formula & space group & system & method & calculated electronic band gap [eV] & expt. \\
\hline
Rb3K3Au2O2 & P-4m2 & -1.2% strain applied along the [110] axis & GGA-PBE & 0.20 & - \\
AgCuS & Pnma & uniaxial strain ∥ [010]: +1.5%, transverse dimensions constant & WC & 0.70 & unstrained AgCuS (room-temperature orthorhombic (beta), Cmc21): band gap 0.9 eV (optical diffuse reflectance) \\
BaIn4Si3 & P4/mmm & - & r2SCAN+D3(BJ) & 0.00 & - \\
Au2P3 & C2/m & under an applied pressure of 6 GPa & DFT-LDA & 0.00 & - \\